DFT results

* tungsten tantalum rhenium sulfide (W2TaReS8) (space group P-6m2, #187), uniaxial [11-20] strain of +2%, laterally clamped: PBE+D3(BJ) mean distance to the nearest neighbour 2.415 Å, shortest distance from W to its first shell of neighbours 2.415 Å, longest distance from W to its first shell of neighbours 2.432 Å
* VCuCl2F (space group C2/m, #12), at 4.5 gigapascals: r2SCAN meta-GGA volume 16.5 Å³/atom
* tungsten titanium vanadium oxide (W2TiVO8) (space group Immm, #71), ε_biax = -1.2% in the (001) plane: PET-OMat-S (machine-learned potential) (remark: not the ground state; doubtful: it relaxed to a cell whose proportions differ from the given one's by over 8%) volume 11.3 Å³/atom
* barium antimonate (space group P-31m, #162), ε_biax = -0.8% in the (0001) plane: SevenNet-0 (machine-learned potential) energy relative to the unstrained cell 1.491 meV/atom, mean in-plane stress, positive in tension -1.837 GPa
* TaMo2CN2 (space group Amm2, #38): DFT (PBE) density of states within about 0.2 eV of the Fermi level 0.373 states/eV per atom
* bismuth scandate (space group R3c, #161): SevenNet-0 (machine-learned potential) energy of formation -2.42 eV/atom
* ScBiSe2Te, nanosheet: PET-OMAD-S (machine-learned potential) (remark: without LO-TO splitting) top optical phonon 253 cm-1
* tungsten molybdenum sulfide (WMoS4), nanosheet, biaxial in-plane strain ε = +2.25%: LDA (VWN) calculated smallest direct gap 1.583 eV
* ilmenite cadmium metastannate (space group R-3, #148), -1.5% biaxial strain parallel to (0001), zero out-of-plane strain: DFT (PBEsol) mean distance to the nearest neighbour 2.073 Å, shortest distance from O to its first shell of neighbours 2.041 Å, longest distance from O to its first shell of neighbours 2.203 Å
* lead zirconate (space group Amm2, #38): CHGNet 0.3.0 (machine-learned potential) (remark: without LO-TO splitting) top optical phonon 510 cm-1
* BST50 (space group Cm, #8), ε_biax = +2% in the (001) plane: HSE06 hybrid DFT calculated smallest direct gap 4.101 eV; vs experiment: BaSrTi2O6 (alloy, Pm-3m): smallest direct gap 3.96 eV (film, optical transmittance)
* Ga4P3As (space group Amm2, #38), at 1.5 gigapascals: PET-OMat-S (machine-learned potential) volume 21.1 Å³/atom
* lanthanum hexaboride (space group Pm-3m, #221): r2SCAN meta-GGA volume 10.2 Å³/atom; vs experiment: volume 10.26 Å³/atom (diffraction)
* cadmium titanium tin oxide (Cd2TiSnO6) (space group R3, #146), +2% biaxial strain parallel to (0001), zero out-of-plane strain: HSE06 hybrid DFT calculated smallest direct gap 3.667 eV
* CsRbSCl6 (space group P4/nmm, #129): LAK (remark: doubtful: it includes the strain energy of another functional's geometry) energy relative to the F-43m order -4.219 meV/atom
* hafnium silicate (space group Cmmm, #65): DFT (PBE) longest distance from Hf to its first shell of neighbours 2.109 Å